Computed values

## NaSbS2 (P21/c)
HSE06 hybrid DFT results
theoretical direct gap E$_{g}$^dir: 1.94 eV
lab value: NaSbS2 (alloy, Fm-3m): smallest direct gap = 2.0 eV (film, optical absorption)